Simulation summary

trigonal VMoSSe₃ (P3m1)
functional: rev-vdW-DF2
calculated band gap: 0.00 eV

orthorhombic copper metasilicate (Pmma), [010] axis strained uniaxially by -3%
functional: LC-ωPBE
remark: not the ground state
calculated band gap: 8.93 eV
lab value: unstrained CuSiO3 (dehydrated dioptase, R-3): band gap = 3.52 eV (powder, 300 K, UV-VIS reflectance)

rhombohedral ordered Cd₀.₈Hg₀.₂Se (R3m)
functional: r2SCAN+D4
m_h* (harmonic average over directions): 0.158 m0

tetragonal calcium telluride CaTe₂ (I4/mcm)
functional: PET-OMAD-S (machine-learned potential)
cell volume per atom: 29.8 Å3/atom

In2Al2GaP4As (Imm2)
functional: PET-OMat-S+D3(BJ) (machine-learned potential)
E_form: -0.36 eV atom⁻¹

Cs2CaI2Cl2 (I4/mmm)
functional: r2SCAN
mass density: 3.186 g/cm^3
average nearest-neighbor distance: 2.991 Å
lattice parameter a: 6.206 Å
c-axis length: 17.07 Å
⟨d_NN⟩ for I: 3.103 Å
⟨d_NN⟩ for Cl: 2.677 Å

trigonal Ta-W-Mo compound Ta₂W₃Mo₄ (P3̄m1)
functional: LAK
calculated band gap: 0.00 eV

cubic nickel palladium carbide Ni₃PdC (Pm3̄m)
functional: HISS
cell volume per atom: 10.5 Å3/atom

orthorhombic lanthanum indium sulfide LaInS₂ (Pmma)
functional: PBEsol
electronic density of states near the Fermi level (within about 0.2 eV): 0.402 states/eV per atom

hexagonal VNbCSn (P6̄m2)
functional: r2SCAN
bulk resistivity at room temperature: 23.8 micro-ohm cm

PdAl2 (Fm-3m), +3.6% biaxial strain in the (001) plane
functional: PBEsol
remark: without LO-TO splitting
highest Γ-point phonon frequency: 317 cm^-1

cubic Nb-Co-Al compound NbCo₄Al (F4̄3m), [001] axis strained uniaxially by +1.5%
functional: MACE-MPA-0 (machine-learned potential)
remark: without LO-TO splitting
highest Γ-point phonon frequency: 336 cm^-1

hexagonal Al₃NP₂ (P6₃mc)
functional: PBEsol
polycrystalline shear modulus in the Voigt-Reuss-Hill approximation: 46.33 GPa
Hill Young's modulus E_H: 120.8 GPa
C11: 159.1 GPa
C12: 70.91 GPa
C13: 62.54 GPa
C33: 219.2 GPa

YSc3Al2N6 (P2/m)
functional: r2SCAN
cell volume per atom: 11.0 Å3/atom

stannite copper cadmium tin sulfide (I4̄2m), [100] axis strained uniaxially by +2.4%
functional: HSE06
cell volume per atom: 21.6 Å3/atom

monoclinic Fr₂Na₃Br₂Cl₃ (Cm)
functional: r2SCAN+D3(BJ)-ATM
remark: doubtful: it includes the strain energy of another functional's geometry
E_form: -2.08 eV atom⁻¹

rhombohedral ordered Mg₀.₂₅Cd₀.₇₅Se₀.₂₅Te₀.₇₅ (R3m)
functional: GAM
E_form: -0.45 eV atom⁻¹

CaPtPb2O6 (Cmmm), +4.5% uniaxial strain along [100]
functional: r2SCAN
cell volume per atom: 14.4 Å3/atom

Mg2Nb2Se7 (C2/m)
functional: LDA
cell volume per atom: 26.7 Å3/atom

CaGeO3 perovskite (Pnma), +1% uniaxial strain along [001]
functional: HSE06
calculated band gap: 3.87 eV

In2Al3As5 (I-4m2)
functional: PET-OMAD-S (machine-learned potential)
polycrystalline shear modulus in the Voigt-Reuss-Hill approximation: 29.60 GPa
Hill Young's modulus E_H: 76.54 GPa
C11: 109.7 GPa
C12: 27.54 GPa
C13: 48.38 GPa
C33: 86.72 GPa

B19 WIr, +0.8% (001) biaxial strain
functional: r2SCAN
lowest zone-center optical phonon frequency (negative if imaginary): 82.14 cm^-1

monoclinic ordered Bi₂Se₀.₅Te₂.₅ (C2/m)
functional: HISS
calculated E_g^dir: 0.534 eV

triclinic CuC₂NH₂Br (P1̄)
functional: rVV10
lowest zone-center optical phonon frequency (negative if imaginary): 35.52 cm^-1

orthorhombic ordered In₀.₈Ga₀.₂P₀.₈Sb₀.₂ (Imm2)
functional: GW (G0W0 from r2SCAN)
calculated E_g^dir: 0.810 eV

triclinic Cu₂TlAlSe₂S₂ (P1)
functional: HSE06
calculated band gap: 1.07 eV

Cd4Bi2O (I4/mmm)
functional: LDA
cell volume per atom: 22.3 Å3/atom

monoclinic ordered Cs₁.₅K₀.₅LiP (Pm), applied [001]–[010] shear of +1.12%
functional: HSE06
calculated band gap: 1.65 eV

tetragonal ordered RbCaP₀.₅As₀.₅ (P4mm)
functional: PET-OMat-S (machine-learned potential)
cell volume per atom: 34.7 Å3/atom

monoclinic Hf-Mo compound Hf₂Mo (C2/m)
functional: vdW-DF-cx
electronic density of states near the Fermi level (within about 0.2 eV): 1.416 states/eV per atom
average Fermi velocity: 3.264 10⁵ m/s

tetragonal Sc-Au-Zn compound ScAu₂Zn (P4/mmm)
functional: PBEsol
lattice parameter a: 3.254 Å
c-axis length: 6.450 Å
mass density: 12.26 g/cm^3
average nearest-neighbor distance: 2.785 Å

cubic tantalum vanadium carbide TaV₃C₄ (Pm3̄m)
functional: r2SCAN+rVV10
electronic density of states near the Fermi level (within about 0.4 eV): 0.521 states/eV per atom